Calculated properties

At the LDA level, orthorhombic GeSnO₄ (Cmmm) (+1.5% uniaxial strain along [010]) (remark: doubtful: the pseudopotential, basis or grid may have caused an error) shows a lowest optical phonon frequency at Γ (imaginary shown as negative) of 107.7 cm^-1.

At the PET-OMat-S+D3(BJ) (machine-learned potential) level, Bi2Te2Se (R3m) (-1.6% uniaxial strain along [1-100]) shows an atomic volume of 31.9 Å^3/atom.

According to GGA-PBEsol, hexagonal Hf₂P (P-62m) (on the lattice of Ti2P) has a density of electronic states g(E) within roughly 0.2 eV on either side of the Fermi level of 0.479 states/eV per atom.

At the GGA-PBEsol level, rhombohedral NiRu (R-3m) shows an atomic volume of 12.0 Å^3/atom.

At the TPSS level, NbMo5IrPt (Pmm2) shows a theoretical electronic band gap of 0.00 eV.

According to SevenNet-0 (machine-learned potential), TaNbO5 (Cm) has an atomic volume of 14.4 Å^3/atom.

Measurements on SiSe2 (phase not stated) find a band gap of 2.4 eV. According to GW (G0W0 from PBE), SiSe2 (Ibam) has a theoretical electronic band gap of 2.82 eV.

According to GGA-PBEsol, trigonal Cu₂GaAlO₄ (P-3m1) (-3% biaxial strain in the (0001) plane) has an E_strain of 20.44 meV/atom and a half-trace of the in-plane stress tensor (compression negative) of -10.71 GPa.

According to Stillinger-Weber (force field), hexagonal mercury(II) sulfide (P6₃mc) (-1% biaxial strain in the (10-10) plane) has an E_strain of 1.631 meV/atom and a half-trace of the in-plane stress tensor (compression negative) of -1.047 GPa.

In experiments on BaZrO3 (Pm-3m), the volume is 14.73 Å³/atom (diffraction). According to r²SCAN, cubic BaZrO3 (Pm-3m) has an atomic volume of 15.0 Å^3/atom.

According to GGA-PBEsol, ScAlO3 (Cm) (-3.6% uniaxial strain along [001], other dimensions held) has a hole effective mass (harmonic mean over directions) of 2.857 mₑ, an E_strain of 10.79 meV/atom and a uniaxial stress (tension positive) of -7.440 GPa.

At the PET-OMAD-S (machine-learned potential) level, monoclinic Cd₄S₃Se (C2/m) (-1.5% biaxial strain in the (001) plane, other dimensions held) shows an E_strain of 5.303 meV/atom and a half-trace of the in-plane stress tensor (compression negative) of -2.905 GPa.

At the r²SCAN+rVV10 level, a nanosheet of titanium(III) bromide shows an ionization energy of 5.54 eV.

At the r²SCAN level, trigonal SnTiSe₄ (P-3m1) (remark: doubtful: it includes the strain energy of another functional's geometry) shows a formation enthalpy of -0.82 eV/atom.

According to MS2, a sheet of TaS2 has an E_vac − EF of 6.06 eV.

At the GGA-PBEsol level, trigonal lanthanum lutetium oxide (P3m1) (+0.75% biaxial strain in the (0001) plane) shows a lowest optical phonon frequency at Γ (imaginary shown as negative) of 99.70 cm^-1 and an orientationally averaged electronic relative permittivity εr,∞ of 4.605.

According to GGA-PBE, monoclinic MgZnO₂ (Pm) (-2.25% biaxial strain in the (001) plane, other dimensions held) has a CBM effective mass of 0.28 mₑ.

At the vdW-DF-C09 level, tetragonal Pb₅STe₄ (I4/mmm) shows an atomic volume of 32.5 Å^3/atom.

According to PBE+D3(BJ), trigonal W₂SSe₃ (P3m1) (-0.5% uniaxial strain along [1-100]) has a static dielectric constant κ of 13.0.

According to GGA-PBE, a sheet of SnSe2 (+1.2% uniaxial strain in its plane, at right angles to a shortest lattice vector) has an E_strain of 1.047 meV/atom and a uniaxial stress (tension positive) of 0.651 N/m.

According to PET-OMat-S (machine-learned potential), Ir2CoAl (P3m1) has a lowest optical phonon frequency at Γ (imaginary shown as negative) of 82.55 cm^-1.

According to MACE-MPA-0 (machine-learned potential), rhombohedral MgCdSn₂O₆ (R3) (+3.6% shear strain between [11-20] and [0001]) has an E_strain of 2.130 meV/atom and a τ_shear of 1.509 GPa.

At the GGA-PBEsol level, monoclinic In₅P₄As (Cm) shows a CBM effective mass of 0.03 mₑ.

According to r²SCAN, orthorhombic VMo₂NbO₈ (Pmmm) (at 12 GPa) (remark: doubtful) has a density of electronic states g(E) within roughly 0.4 eV on either side of the Fermi level of 0.545 states/eV per atom.

According to GGA-PBEsol, InGaSeTe (Ima2) (-1% biaxial strain in the (001) plane) has an E_strain of 1.217 meV/atom and a half-trace of the in-plane stress tensor (compression negative) of -0.691 GPa.

At the GGA-PBE level, cubic HgY (Pm-3m) (on the lattice of MgY) shows a density of electronic states g(E) within roughly 0.2 eV on either side of the Fermi level of 1.054 states/eV per atom, a mean Fermi speed of 3.617 10⁵ m/s, a VRH shear modulus G of 23.85 GPa, a Hill Young's modulus EH of 61.65 GPa, a stiffness matrix element C11 of 73.76 GPa and a stiffness matrix element C12 of 37.51 GPa.

At the PET-MAD-S 1.6 (machine-learned potential) level, orthorhombic TaWMo₄P₆ (Pmm2) (+1.6% biaxial strain in the (010) plane) shows an E_strain of 7.739 meV/atom and a half-trace of the in-plane stress tensor (compression negative) of 5.202 GPa.

According to r²SCAN, tetragonal Tl₂Sn₂H₅Br (P4/mmm) (at 1 GPa) (remark: doubtful) has a density of electronic states g(E) within roughly 0.2 eV on either side of the Fermi level of 0.073 states/eV per atom.

According to GGA-PBEsol, rhombohedral MgAl₂HfO₆ (R32) has a theoretical smallest direct gap of 3.787 eV.

At the PET-MAD-S 1.6+D3(BJ) (machine-learned potential) level, HgBr2 (P42/nmc) (-1% biaxial strain in the (001) plane) shows an E_strain of 0.488 meV/atom and a half-trace of the in-plane stress tensor (compression negative) of -0.230 GPa.

According to PBE+D3(BJ), Mo2Se3Te (P3m1) (remark: doubtful) has a static dielectric constant κ of 16.4.

At the r²SCAN+SOC level, tetragonal Sc₂CuGa₈ (P4/mmm) (on the lattice of Lu2CuGa8) shows a density of electronic states g(E) within roughly 0.4 eV on either side of the Fermi level of 0.368 states/eV per atom.